AM05 gives monoclinic TaRbP2O8 [C2/m] (remark: doubtful) a hole effective mass (harmonic mean over directions) of 3.557 m0.

hybrid DFT (HSE06) predicts that rhombohedral Mg3Be2Se2Te3 [R3m] (+2% biaxial (0001) strain at constant perpendicular cell length) has an average electron effective mass of 0.24 m0.

DD-RSH-CAM predicts that tetragonal VNbY2O8 [I-4m2] has a calculated direct band gap of 6.603 eV.

r2SCAN+D3(BJ) gives tetragonal mercurous iodide [I4/mmm] a hole effective mass (harmonic mean over directions) of 0.581 m0.

DFT (r2SCAN) gives rhombohedral Ga5InB2P8 [R3m] a unit-cell parameter a of 3.741 Å, a unit cell dimension c of 74.17 Å, a calculated density of 4.062 g/cm^3, an average nearest-neighbor distance ⟨d_NN⟩ of 2.226 Å, a d_min(B–first shell) of 1.955 Å and a longest B bond length in the first coordination shell of 1.957 Å.

DFT (PBEsol) predicts that L12 Pd3Fe has a magnetic moment of 1.08 Bohr magnetons per atom. Measurements on Pd3Fe (Pm-3m) find a saturation moment per atom of 1.1 μB (Cu3Au type, atomically ordered, low temperature).

DFT (PBEsol) gives orthorhombic ScCsTe2 [Ama2] a compression modulus of 7 GPa.

PET-OMat-S (machine-learned potential) gives orthorhombic AlCuRu [Imma] a lowest optical phonon frequency at Γ (imaginary shown as negative) of 27.79 cm-1.

DFT (r2SCAN) predicts that trigonal Zn5Pb3S6Te2 [P3m1] (same cell size and shape as Cd3Zn5S6Te2) has an average nearest-neighbor distance ⟨d_NN⟩ of 2.404 Å and a mean distance between the lead site and the 4 closest atoms of 2.721 Å.

SOGGA predicts that C4H5N3O5 [P-1] (-1.2% biaxial strain in the (001) plane) (remark: doubtful) has an average electron effective mass of 4.92 m0.

PET-OMat-S (machine-learned potential) predicts that tetragonal Pd6TiSc [P4/mmm] (biaxial ε_∥ = +1%, (001) plane) has an E_strained − E_unstrained of 1.882 meV/atom and a mean in-plane stress (negative in compression) of 1.878 GPa.

LAK gives hexagonal Sn2Cr [P6_222] (remark: doubtful: it includes the strain energy of another functional's geometry) a formation energy per atom of 0.44 eV per atom.

MACE-MPA-0 (machine-learned potential) gives tetragonal niobium dioxide [I4_1/amd] a volume per atom of 12.8 A^3/atom. Measurements on NbO2 (I41/a) find a volume of 11.72 Å³/atom (diffraction).

PET-OMat-S (machine-learned potential) predicts that orthorhombic Sn3Al3Rh4Ir2 [Pmmm] has a volume per atom of 15.6 A^3/atom.

HISS predicts that ZnCrF6 [R-3] has a magnetic moment of 0.25 Bohr magnetons per atom.

r2SCAN+rVV10 predicts that monoclinic W4S6TeSe [Pm] (remark: doubtful: it includes the strain energy of another functional's geometry) has a formation energy per atom of -0.78 eV per atom.